formula; symmetry; system; functional; result; experiment
Ir5Bi; P2_1/m, No. 11; treated as non-magnetic; r2SCAN; volume 17.3 Å³/atom; -
AuGaSiO5; P2_1/c, No. 14; -; r2SCAN+rVV10; formation energy -1.81 eV/atom; -
Ga2AlAs3; Imm2, No. 44; carriers: electrons; HSE06 with spin-orbit coupling where it matters, at 300 K; density-of-states mass of the electrons in HSE06 0.09 mₑ; -
hollandite KRu4O8(301) surface; -; -; r2SCAN; work function 4.62 eV; -
Sn2BiF; R-3m, No. 166; -; r2SCAN+rVV10; formation energy -0.63 eV/atom; -
Li4CoFeS4; Cm; -; r2SCAN; volume 16.1 Å³/atom; -
NdPd2Sn; Pnma, No. 62; treated as non-magnetic; r2SCAN+rVV10; volume 20.4 Å³/atom; -
Ta7Si; Im-3m, No. 229; -; r2SCAN; formation energy -0.12 eV/atom; -
LiBa3RuNb4O15; Cm; -; r2SCAN; "density 5.92 g/cm³; energy above competing phases 48 meV/atom; cohesive energy 6.27 eV/atom"; -
ZnRh2O5; Pnma, No. 62; -; r2SCAN; formation energy -1.06 eV/atom; -
Zn5N3; P-3m1; -; r2SCAN; "density 5.62 g/cm³; energy above competing phases 43 meV/atom; cohesive energy 2.70 eV/atom; states at Fermi level 0.08 per eV per atom"; -
CsAgFeCrV2O9; P2_1/m, No. 11; -; r2SCAN+U; "shear modulus 22 GPa; Young's modulus 56 GPa"; -
Ti4BeB2; P2_1/c, No. 14; -; r2SCAN; formation energy -0.46 eV/atom; -
Cu2MnHfS4; Pmc21; -; r2SCAN+rVV10; net magnetic moment 0.00 μB/atom; -
PdIn2Se4; I4/mmm, No. 139; -; r2SCAN+rVV10; "density 6.58 g/cm³; energy above competing phases 156 meV/atom; cohesive energy 3.37 eV/atom; states at Fermi level 0.26 per eV per atom"; -
SrCr2O4; Pmmn, No. 59; -; r2SCAN; volume 12.5 Å³/atom; volume = 12.51 Å³/atom (diffraction)
CoAlCrBSe6; P-1, No. 2; -; r2SCAN+rVV10; formation energy -0.48 eV/atom; -
Nb7Fe4Ge2; C2/m, No. 12; -; r2SCAN; "density 8.51 g/cm³; energy above competing phases 50 meV/atom; cohesive energy 5.70 eV/atom; states at Fermi level 0.60 per eV per atom"; -
CoSnO4; Pbcn, No. 60; -; r2SCAN+U; net magnetic moment 0.00 μB/atom; -
CuSi2O5; Pmma, No. 51; -; r2SCAN+U; volume 12.2 Å³/atom; -
K9ZrTi8Te18; C2, No. 5; -; r2SCAN; "largest atomic moment 1.06 μB; magnetisation 0.09 T; size of the spin polarisation at Fermi level 100 %; lead of parallel spins over the best other order 3 meV per magnetic atom"; -
Zr6MnSb2; P-62m; -; r2SCAN; volume 21.8 Å³/atom; -
Pd5Ag2Si3; P2_1/m, No. 11; treated as non-magnetic; r2SCAN; formation energy -0.47 eV/atom; -
Zr2OSe3; C2/m, No. 12; -; r2SCAN+rVV10; volume 21.5 Å³/atom; -